RPBE predicts that MnFePdNi (space group Pmm2) has a volume per atom of 13.6 Å3/atom.

DFT-r2SCAN gives BiY₃O₄Se₂ (space group No. 38) a length of lattice vector a of 5.424 angstrom, a cell length b of 5.429 angstrom, a lattice constant c of 12.11 angstrom, a crystal density of 6.499 g/cc, a mean nearest-neighbour distance of 2.433 angstrom and a shortest bond length from Y to its first coordination sphere of 2.225 angstrom.

PET-MAD-S 1.6 (machine-learned potential) predicts that BAl₃C₃ (space group No. 194) has a formation energy per atom of 0.63 eV/atom.

PBE+D3 predicts that LiH₂N (space group No. 70) has a volume per atom of 7.6 Å3/atom. When LiH2N (I-4) is measured, the volume is 8.15 Å³/atom (diffraction).

DFT-PBEsol predicts that SnAsGe2 (space group Pmm2) has a distance from Ge to its farthest first-shell neighbor of 2.887 angstrom.

DFT (LDA) predicts that Mn₂MgSe₄ (space group No. 227) (cell parameters taken from MgMn₂S₄) has a magnetic moment per atom of 0.57 Bohr magnetons per atom.

DFT-r2SCAN predicts that Mn₄KO₈ (space group No. 12) has a maximum atom-resolved spin moment of 3.740 Bohr magnetons.

PET-OMAD-S (machine-learned potential) gives ZnMgO₂ (space group No. 123) (+3% biaxial strain parallel to (001)) an elastic strain energy of 12.98 meV atom⁻¹ and a mean in-plane stress σ∥ (positive = tensile) of 6.560 GPa.

DFT-r2SCAN predicts that nitratine (NaNO₃) (+1% strain applied along the [112̄0] axis) has a length of lattice vector a of 5.065 angstrom, a lattice constant c of 16.19 angstrom, a crystal density of 2.338 g/cc, a mean nearest-neighbour distance of 1.480 angstrom, a shortest bond length from Na to its first coordination sphere of 2.365 angstrom and a distance from Na to its farthest first-shell neighbor of 2.375 angstrom. When unstrained NaNO3 (soda niter (calcite type), R-3c) is measured, a = 5.07, c = 16.829 Å (298 K, X-ray diffraction). When unstrained NaNO3 (soda nitre, R-3c) is measured, the density is 2.27 g/cm³ (specific gravity).

PBEsol+D3(BJ) predicts that moissanite-6H (SiC) (+0.5% biaxial strain parallel to (0001)) has a mh* (harmonic average over directions) of 0.611 m0. In the lab, unstrained SiC (6H, P63mc) shows a hole mass of 1 m_e.

PET-OMAD-S (machine-learned potential) predicts that Nb₅C₂N₃ (space group No. 71) (-1.2% biaxial strain parallel to (001)) has an elastic strain energy of 5.355 meV atom⁻¹ and a mean in-plane stress σ∥ (positive = tensile) of -6.766 GPa.

MACE-MPA-0 (machine-learned potential) predicts that ScInO₃ (space group No. 148) (remark: without LO-TO splitting) has a highest phonon wavenumber at q = 0 (without LO–TO splitting) of 594 cm^-1.